First-principles data

Q: What does phonons alone in r2SCAN, at 300 K give for ZrCuGa₂ (space group P4/mmm)?
A: The r2SCAN electron mean free path at 300 K is 9.5 nm.

Task: estimate the r²SCAN result for ordered BaMg₁.₅Cd₀.₅ (space group R-3m).
Answer: density 3.87 g cm⁻³, formation energy with respect to competing phases 29 meV per atom, E_coh 1.86 eV per atom and electronic density of states at the Fermi level N(EF) 1.19 per eV per atom

Task: estimate the r²SCAN result for MgIn₂ (space group Cmmm).
Answer: magnetization M 0.0 μB per atom

Q: What does r²SCAN give for KAgBr₂ (space group P4/mmm)?
A: The density is 4.33 g cm⁻³ and the formation energy with respect to competing phases is 93 meV per atom.

Task: estimate the r2SCAN+rVV10, for the best-conducting or the mean polarisation result for KZr₃AsS₄ (space group Pmma) (wavelength: 633, thickness: 10) (remark: above a zero of ε1 at 0.90 eV that is too damped to count).
Answer: lowest plasmon energy (best-conducting or mean polarization) 12.75 eV

Task: estimate the GGA-PBEsol result for Li5Hg3 (space group P63/mcm) (wavelength: 633, thickness: 10).
Answer: minimum ħω_p over polarizations 4.65 eV, median-to-maximum ratio of the plasma frequencies along the three principal axes 0.74, optical reflectivity at a wavelength of 633 nm 85 %, negative of the ratio of the real to the imaginary part of the permittivity at 633 nm 2.45, color coordinate L* 94 and a* value -2

Task: estimate the GGA-PBEsol result for Na3Cu3P2 (space group R-3m).
Answer: density 3.70 g cm⁻³

Task: estimate the r2SCAN+rVV10 result for LiLa₂O₂(PO₄) (space group P2/c).
Answer: formation energy per atom -3.3 eV per atom

Q: What does r2SCAN+rVV10, for the best-conducting or the mean polarisation give for PtSbTe (space group P2₁3) (remark: above a zero of ε1 at 1.33 eV that is too damped to count)?
A: The lowest plasmon energy (best-conducting or mean polarization) is 18.56 eV.

Q: What does r²SCAN give for ScMg (space group Fd-3m)?
A: The average volume per atom is 24 Å^3/atom.

Measurements on BaH2 (Pnma) find a volume of 18.54 Å³/atom (diffraction).
Q: What does r2SCAN+rVV10 give for barium hydride (BaH₂) (space group Pnma)?
A: The average volume per atom is 18 Å^3/atom.

Task: estimate the r2SCAN+rVV10 result for SrPr4Pt5 (space group Cmcm).
Answer: average volume per atom 25 Å^3/atom

Q: What does GGA-PBE give for Pd2ZrIn (space group Fm-3m)?
A: The density is 9.56 g cm⁻³, the formation energy with respect to competing phases is -34 meV per atom, the E_coh is 4.68 eV per atom and the electronic density of states at the Fermi level N(EF) is 0.71 per eV per atom.

Task: estimate the r²SCAN result for BaCaNb4O8 (space group Pma2).
Answer: magnetization M 0.0 μB per atom

Task: estimate the r2SCAN+rVV10 result for Li₅NBr₂ (space group P4/mmm).
Answer: CQ(⁷Li) 0.765 MHz

Task: estimate the r2SCAN+rVV10 result for Rb₂SiH₆ (space group Fm-3m).
Answer: theoretical electronic band gap 2.5 eV

Q: What does a fit to the RPA's screening (on r2SCAN's bands) give for RbNaTe (space group P4/nmm)?
A: The screening wave vector is 1.07 Å⁻¹.

Q: What does HSE give for LiCu₂NbS₄ (space group P-42m)?
A: The theoretical electronic band gap is 2.3 eV.

Q: What does r²SCAN give for SrLaAlO4 (space group I4mm)?
A: The largest squared coupling factor of the longitudinal thickness mode is 5.2 %, the maximum longitudinal piezoelectric strain coefficient is 8.8 pC/N, the maximum longitudinal piezoelectric constant e33 is 1.51 C/m², the highest e31,f of a substrate-clamped film is 0.90 C/m², the maximum piezoelectric voltage constant g33 is 50.2 mV m/N and the max. harvester FoM e31,f²/ε is 4.6 GPa.

Task: estimate the r2SCAN+rVV10 result for RbLa(CN2)2 (space group R-3m).
Answer: highest Γ-point phonon frequency without LO–TO splitting 2197 cm-1

Task: estimate the r2SCAN+rVV10 result for Rb₃SbCl₆ (space group Fm-3m).
Answer: formation energy per atom -1.8 eV per atom

Task: estimate the r2SCAN, of the electrons alone, at long wavelengths result for RbBiCl₂F₂ (space group P2₁/m).
Answer: optical anisotropy Δn 0.214 and refractive index 1.690

Q: What does r²SCAN give for KMn₂SbSe (space group I4mm)?
A: The density is 4.33 g cm⁻³, the formation energy with respect to competing phases is -11 meV per atom and the E_coh is 3.24 eV per atom.

Q: What does r2SCAN+rVV10 give for K₂NiTe (space group Cmcm)?
A: The formation energy per atom is -0.5 eV per atom.